DFT results

| formula | space group | case | expt. | functional | remark | result |
|---|---|---|---|---|---|---|
| Cd5SSe2Te2 | Cm | - | - | HSE06 | - | computed band gap 1.3 eV |
| β-As2Te3 | R-3m | - | As2Te3 (C2/m): band gap 0.43 eV | HSE06+D3(BJ) | - | computed widest gap near the Fermi level 0.486 eV; computed gap between filled and empty levels 0.486 eV |
| Cu2ZnSiS3Te | Cc | - | - | vdW-DF | doubtful: it includes the strain energy of another functional's geometry | formation energy -0.4 eV per atom |
| MgScAg₂F₇ | Imm2, no. 44 | O_{F} (site 1 of 6), 1-in-28 replacement | - | GGA-PBEsol | - | net spin moment of the cell 1 μB; largest spin moment on one atom 0.357 μB |
| Na₂ScCrO₄ | P2/m, no. 10 | neutral Va_{O} (3-fold site), 32-site supercell, all Δμ = 0 relative to the elemental phases | - | r²SCAN | - | formation energy 6.1 eV |
| Rb₂CoI₄ | P2₁/m, no. 11 | neutral Va_{I} (site 1 of 3), periodic cell with 28 atoms | - | DD-RSH-CAM | doubtful | computed widest gap near the Fermi level 4.050 eV |
| Li₂ZnSiS₄ | C2, no. 5 | - | - | r²SCAN | - | onset of strong absorption (10 per μm) 4.713 eV; reflectance at 589 nm 15.09 %; refractive index at 589 nm 2.270; extinction coefficient at 589 nm 0.000; refractive index at 193 nm 2.425; extinction coefficient at 193 nm 1.661 |
| Ru₃CoAl₄(1 0 0) slab | I4/mmm, no. 139 | 4.2 Å slab | - | r²SCAN+rVV10 | - | density of states within about 0.2 eV of the Fermi level 0.692 states/eV per atom; spin polarisation near the Fermi level -17.98 %; largest spin moment on one atom 1.710 μB |
| VNi₃Se₄ | P4̄3m, no. 215 | neutral Va_{Se}, 32-site supercell, all Δμ = 0 relative to the elemental phases | - | OFR2 | doubtful: it includes the strain energy of another functional's geometry | formation energy 3.2 eV |
| K₂HfZrO₆ | Cm, no. 8 | - | - | r²SCAN | - | elastic Debye temperature 415.6 K |
| TiCuSb | I4/mmm, no. 139 | - | - | r²SCAN | - | formation energy -0.3 eV per atom |
| Mg₂Y(0 0 1) slab | I4₁/amd, no. 141 | 20.6 Å slab | - | GGA-PBEsol | - | work function 3.2 eV |
| Mg₂Au₃Ag₂Hg₂ | Cm, no. 8 | - | - | MACE-MPA-0 (machine-learned potential) | - | volume 19 Å³ per atom |
| ordered SnTe₀.₂₅S₁.₇₅ | P3m1, no. 156 | sheet, 2-layer-thick film | - | HSE06+D3 | - | computed smallest direct gap 1.331 eV |
| Mn₂SCl₂ | C2/m, no. 12 | neutral S_{Mn}, 30-site supercell, all Δμ = 0 relative to the elemental phases | - | r²SCAN | doubtful: it includes the strain energy of another functional's geometry | formation energy 4.5 eV |
| VWRh₆ | P6̄m2, no. 187 | neutral Nᵢ, 24-site supercell, all Δμ = 0 relative to the elemental phases | - | GGA-PBEsol | - | formation energy 1.2 eV |